DFT-PBE run on fluorite strontium fluoride finished: calculated smallest direct gap = 6.854 eV
HSE06@PBE run on InGaO3 (R-3, rhombohedral), (0001) surface, 4.7 Å slab finished: calculated smallest direct gap = 3.036 eV; vs lab value: bulk InGaO3 (β-Ga2O3 type, C2/m): band gap 3.3 eV (approximate)
HSEsol run on Ge4Si (C2/m, monoclinic) finished: calculated smallest direct gap = 1.451 eV; vs lab value: Si0.2Ge0.8 (hexagonal (lonsdaleite, 2H) random alloy, P63/mmc): band gap 0.57 eV (nanostructure, 4 K, photoluminescence)
hybrid DFT (HSE06) run on Ge4H, sheet finished: calculated smallest direct gap = 0.796 eV